{"compound": "Tl3NbTe4", "space_group": "I-43m", "method": "HSE06", "theoretical band-gap energy [eV]": 1.82}
{"compound": "BaCuP", "space_group": "P63/mmc", "method": "r²SCAN", "lowest plasma frequency ω_p along any direction [eV]": 0.98, "largest principal value of the plasma frequency tensor [eV]": 1.57, "√⟨v_F²⟩ [10⁵ m/s]": 4.11, "product of bulk resistivity and electron mean free path [10⁻¹⁶ Ω m²]": 107.3, "resistivity times electron mean free path along the axis where the product is smallest [10⁻¹⁶ Ω m²]": 89.5, "resistivity–mean free path product along the least favorable axis [10⁻¹⁶ Ω m²]": 178.2}
{"compound": "BaTe6", "space_group": "P4/mmm", "method": "r2SCAN+rVV10, for the best-conducting or the mean polarisation", "lowest plasmon resonance energy (max-conductivity or avg. polarization) [eV]": 13.49}
{"compound": "Li2TiWO6", "space_group": "R3", "method": "r2SCAN, of the electrons alone, at long wavelengths", "optical refractive index": 2.071, "optical birefringence": 0.411}
{"compound": "La2Yb", "space_group": "Immm", "method": "r²SCAN", "D_calc [g/cc]": 6.91, "crystal binding energy relative to isolated atoms [eV/atom]": 3.27, "N(E_F) [per eV per atom]": 1.86}
{"compound": "NaCuO", "space_group": "I4/mmm", "method": "r2SCAN+rVV10", "total magnetic moment per atom [μB/atom]": 0.00}
{"compound": "alpha-PdCl2", "space_group": "Pnnm", "method": "strained cells' levels (r2SCAN, without spin-orbit coupling)", "DP constant for holes [eV]": 1.0}
{"compound": "BiTaO4", "space_group": "C2/c", "method": "r²SCAN", "D_calc [g/cc]": 9.53, "decomposition energy (negative if stable) [meV/atom]": 40, "crystal binding energy relative to isolated atoms [eV/atom]": 5.99, "expt.": "BiTaO4 (phase not stated): density 9.149 g/cm³ (from XRD lattice parameters)"}
{"compound": "Nowotny–Juza LiCdP", "method": "r²SCAN", "D_calc [g/cc]": 4.42, "decomposition energy (negative if stable) [meV/atom]": -83, "crystal binding energy relative to isolated atoms [eV/atom]": 2.58}
{"compound": "MoO3", "space_group": "P63/m", "method": "r2SCAN+rVV10", "cell volume per atom [A^3/atom]": 15.0, "expt.": "MoO3 (Pnma): volume 12.68 Å³/atom (diffraction)"}
{"compound": "BaN6", "space_group": "P63/m", "method": "r²SCAN", "enthalpy of formation [eV/atom]": -0.19, "expt.": "BaN6 (P21/m): formation enthalpy -5.3 kcal/mol"}
{"compound": "LiTb3GeTe3", "space_group": "Pm-3m", "method": "r²SCAN", "cell volume per atom [A^3/atom]": 28.1}
{"compound": "Pd5AgP", "space_group": "P4/mmm", "method": "r²SCAN", "e-ph-limited resistivity at 300 K, minimised over current direction [uOhm cm]": 9.11, "maximum-to-minimum directional resistivity ratio": 1.21, "phonon-limited resistivity at 77 K from the Ziman formula (r2SCAN) [uOhm cm]": 1.61, "phonon-limited (1/ρ)(dρ/dT) at T = 300 K from r2SCAN [% per K]": 0.362, "Drude relaxation time at 300 K (r2SCAN) [fs]": 20.5, "plasma energy ħω_p (r2SCAN) [eV]": 4.97}
{"compound": "Ba3SnS4", "space_group": "R3m", "method": "r²SCAN", "low-frequency dielectric constant": 13.0}
{"compound": "LuHf2Ru3Si3", "space_group": "Amm2", "method": "r2SCAN+rVV10", "largest principal value of the plasma frequency tensor [eV]": 6.25, "plasma frequency anisotropy (ω_p,max − ω_p,min) [eV]": 4.81}
{"compound": "NaLiZrF6", "space_group": "P-31m", "method": "r²SCAN", "remark": "without LO-TO splitting", "highest phonon wavenumber at q = 0 (without LO–TO splitting) [1/cm]": 613}
{"compound": "Li4Cu2NiO5", "space_group": "C2/m", "method": "r²SCAN", "maximum local magnetic moment [μ_B]": 1.57, "μ_0M [T]": 0.00}
{"compound": "NaYI4", "space_group": "P2/m", "method": "r²SCAN", "vertical energy spacing from the valence band edge to the next band below [eV]": 0.29, "minimum energy separation to the next conduction band for states near the CBM [eV]": 1.14, "minimum VB1–VB2 splitting over states near the VBM [eV]": 0.01, "splitting between the spin-up and spin-down conduction band minima [eV]": 0.00, "absolute VBM offset between spin channels [eV]": 0.00, "mean in-plane m_e* (r²SCAN) [mₑ]": 0.69}
{"compound": "Rb2TlSn3F9", "space_group": "P31m", "method": "PBEsol", "D_calc [g/cc]": 5.33}
{"compound": "MgNbNi2Sb2", "space_group": "P-4m2", "system": "temperature: 300", "method": "PET-OMAD, anharmonic (SCPH), static frequency at 300 K, on a structure that the potential relaxed and DFT didn't", "static SCPH frequency of the lowest zone-center optical mode at 300 K using an MLIP [1/cm]": 105}
{"compound": "Mg3In", "space_group": "Fm-3m", "system": "compare: structure", "method": "LDA", "V_0 (LDA) [A^3/atom]": 21.20, "LDA-calculated formation enthalpy ΔH_f at 0 K [eV/atom]": -0.064}
{"compound": "Cs2PaTaO6", "space_group": "Fm-3m", "method": "r²SCAN", "cell volume per atom [A^3/atom]": 15.5}
{"compound": "LiRuAl2", "space_group": "Fm-3m", "method": "r²SCAN", "r2SCAN electron-phonon resistivity at 300 K in the lowest-resistivity direction [uOhm cm]": 12.36, "ρ_max/ρ_min over crystal directions in r2SCAN": 1, "phonon-limited resistivity at 77 K from the Ziman formula (r2SCAN) [uOhm cm]": 1.85, "phonon-limited (1/ρ)(dρ/dT) at T = 300 K from r2SCAN [% per K]": 0.37, "Drude relaxation time at 300 K (r2SCAN) [fs]": 9.1, "plasma energy ħω_p (r2SCAN) [eV]": 6.59}
{"compound": "K2GeI4", "space_group": "Pba2", "method": "PBE, at 0 K, by one route", "spontaneous electric polarisation (P_s) [μC/cm2]": 11.1}
{"compound": "BaAg2Te2", "space_group": "Pnma", "method": "r2SCAN+rVV10", "D_calc [g/cc]": 6.80, "decomposition energy (negative if stable) [meV/atom]": -23, "crystal binding energy relative to isolated atoms [eV/atom]": 3.63}
{"compound": "LiCuH3", "space_group": "Pm-3m", "method": "r2SCAN with the coupling to phonons", "electronic specific heat coefficient γ calculated with r2SCAN [mJ/(mol K²)]": 2.06}
{"compound": "Ba2Mg3Cd", "space_group": "R-3m", "method": "r²SCAN", "enthalpy of formation [eV/atom]": -0.15}
{"compound": "Sc2Mo3Ge4", "space_group": "Pnma", "method": "r2SCAN, from the optical spectrum", "conduction-electron plasma energy [eV]": 1.35}
{"compound": "Y3Cu4Ge4", "space_group": "Immm", "method": "PBEsol", "total magnetic moment per atom [μB/atom]": 0.00}
{"compound": "WRe2Se4", "space_group": "P-1", "method": "r²SCAN", "ion-clamped dielectric constant": 11.31, "frequency of the lowest-lying optical mode [1/cm]": 85, "maximum zone-center phonon frequency with LO-TO splitting [1/cm]": 291, "highest principal index of refraction": 3.44, "average Born effective charge of W [e]": 1.48}
{"compound": "NaRhO2", "space_group": "R-3m", "system": "temperature: 300, grain: 20", "method": "Boltzmann equation in PET-MAD, on a structure that the potential relaxed and DFT didn't", "orientationally averaged κ_ph at T = 300 K from the BTE with MLIP force constants [W/m-K]": 38.23, "highest principal lattice thermal conductivity at 300 K from the Peierls–Boltzmann equation with a machine-learned force field [W/m-K]": 52.01, "Boltzmann-transport lattice thermal conductivity κ_l along the poorest-conducting direction at 300 K from a machine-learned force field [W/m-K]": 10.66, "ratio of maximum to minimum directional lattice thermal conductivity at 300 K from the Boltzmann transport equation with a machine learning interatomic potential": 4.88, "directionally averaged lattice thermal conductivity κ_L of the isotopically pure crystal at 300 K from the phonon BTE with an ML potential [W/m-K]": 38.25, "mean relative phonon linewidth at 300 K (BTE, machine-learning potential) [%]": 1.2}
{"compound": "LuSF", "space_group": "R-3m", "method": "r²SCAN", "D_calc [g/cc]": 6.84, "decomposition energy (negative if stable) [meV/atom]": 14, "crystal binding energy relative to isolated atoms [eV/atom]": 5.95, "expt.": "LuSF (hexagonal β, P63/mmc): density 6.73 g/cm³ (X-ray density)"}